Computed values

WCoSi (space group P3112) by BLYP → mean atomic volume 13.6 Å³/atom
Mg2Zn2SeTe3 (space group #42), -0.5% strain applied along the [100] axis by r2SCAN meta-GGA → total energy per atom referenced to zero strain 0.132 meV atom⁻¹, uniaxial tensile stress (negative in compression) -0.271 GPa
Pt7PdGeSi7 (space group #6), biaxial ε_∥ = +3%, (001) plane by DFT (PBE) → mean density of states in a window of roughly ±0.4 eV centred on E_F 0.252 states/eV per atom
LaBi2FeO6 (space group #146) by DFT (PBE) → ΔH_f -1.57 eV/atom
PTaO4 (space group #65), +1% strain applied along the [010] axis by DFT (PBEsol) → cell parameter a 6.480 angstrom, lattice parameter b 6.620 angstrom, unit-cell parameter c 2.660 angstrom, D_calc 8.029 g/cm³, mean nearest-neighbor separation 1.771 angstrom, shortest O–neighbor distance in the first coordination shell 1.673 angstrom
VHf7Si8 (space group #47) by DFT (PBE) → computed band gap 0.00 eV
hafnium germanate (space group #119) by DFT (PBE) → harmonic mean of the directional hole effective masses 4.131 m_e
Sr2CaRu3O9 (space group #123) by SevenNet-l3i5 (machine-learned potential) → incompressibility 152 GPa
CsCl-type rubidium iodide (space group #221), biaxial ε_∥ = +2%, (001) plane by PET-MAD-S 1.6+D3(BJ) (machine-learned potential) → total energy per atom referenced to zero strain 3.579 meV atom⁻¹, average in-plane normal stress (+ tensile, − compressive) 0.676 GPa
PtCoNi2Si2 (space group #156) by PET-OMat-S (machine-learned potential) → mean atomic volume 11.8 Å³/atom
B2NAs (space group #187) by DFT-LDA → mean atomic volume 12.8 Å³/atom
Sn4Te3Se, isolated sheet, in the Ge4Te3Se lattice by DFT-LDA (remark: doubtful) → vacuum work function 3.87 eV
Sn4S7Se (space group #160) by PET-MAD-S 1.6 (machine-learned potential) → c44 25.16 GPa, ν (Hill average) 0.249, aggregate compressional wave velocity V_P 4.296 km s⁻¹, polycrystalline shear wave velocity 2.485 km s⁻¹, θ_D from elastic constants 284.6 K
In5P3As2 (space group #160) by PW91 → mean atomic volume 28.1 Å³/atom
TiSiC2 (space group #156), biaxially strained by +1.5% in the (0001) plane, cell otherwise fixed by r2SCAN+rVV10 → harmonic mean of the directional hole effective masses 0.399 m_e, total energy per atom referenced to zero strain 7.256 meV atom⁻¹, average in-plane normal stress (+ tensile, − compressive) 6.742 GPa
diamond-cubic germanium (space group #227) by DFT (PBE) → incompressibility 59 GPa [measured: bulk modulus = 77 GPa (diamond cubic)]
HfTiC2 (space group #59), biaxial ε_∥ = +0.75%, (010) plane by SevenNet-l3i5 (machine-learned potential) → mean atomic volume 11.6 Å³/atom
Ta3V7Ge6 (space group P-62m) by DFT (PBE) → mean density of states in a window of roughly ±0.4 eV centred on E_F 0.740 states/eV per atom
TiWAl (space group P-6m2), at 2.5 GPa by DFT (PBEsol) → cell parameter a 4.474 angstrom, unit-cell parameter c 2.651 angstrom, D_calc 9.348 g/cm³, mean nearest-neighbor separation 2.606 angstrom, shortest Ti–neighbor distance in the first coordination shell 2.583 angstrom, largest Ti–ligand distance in the first coordination shell 2.903 angstrom
TiTaNbC3 (space group #156), in the VTaNbC3 lattice by vdW-DF → mean density of states in a window of roughly ±0.2 eV centred on E_F 0.318 states/eV per atom
fcc technetium by DFT (PBE) → incompressibility 300 GPa [measured: Tc (P63/mmc): bulk modulus = 288 GPa (X-ray diffraction in a diamond anvil cell to 67 GPa)]
MnGa2O4 (space group Fd-3m) by LDA+U → electron effective mass m* 0.27 m_e
MgZn2O3 (space group #8) by DFT-LDA → electron effective mass m* 0.21 m_e
HfTi2VS8 (space group #10) by DFT (PBEsol) → mean atomic volume 18.3 Å³/atom
Hf6TaCr3B8 (space group #191) by DFT (PBE) → magnetization M 0.07 μB per atom
In2GaAlO6 (space group Cm), -2.4% biaxial strain in the (100) plane by r2SCAN meta-GGA → electron effective mass m* 0.27 m_e
HgCd3S2Se2 (space group #25) by PBEsol+D3(BJ) → mean atomic volume 26.1 Å³/atom
Ti3Cu2Al2 (space group #107), biaxial ε_∥ = -4.5%, (001) plane by MACE-MPA-0 (machine-learned potential) → total energy per atom referenced to zero strain 25.98 meV atom⁻¹, average in-plane normal stress (+ tensile, − compressive) -6.014 GPa
Sr2Pd2In (space group #15), +1.6% strain applied along the [001] axis by r2SCAN meta-GGA → cell parameter a 10.40 angstrom, lattice parameter b 6.022 angstrom, unit-cell parameter c 8.491 angstrom, D_calc 6.472 g/cm³, mean nearest-neighbor separation 2.941 angstrom, shortest Sr–neighbor distance in the first coordination shell 3.194 angstrom [measured: Sr2Pd2In (C2/c): a = 10.487, b = 6.035, c = 8.306 Å (Crystal structure determination, on the paper's own axes)]
InGaS2, isolated sheet, uniaxial strain of +0.5% parallel to the shortest primitive vector by PBE0@PBE → ionization potential 7.18 eV
MnIn2TiO6 (space group #187) by DFT-LDA → magnetization M 0.35 μB per atom
ScTlSe2 (space group #166), ε = -3.6% along [0001], all other strain components zero by r2SCAN meta-GGA (remark: without LO-TO splitting) → highest optical phonon frequency at Γ 270 cm⁻¹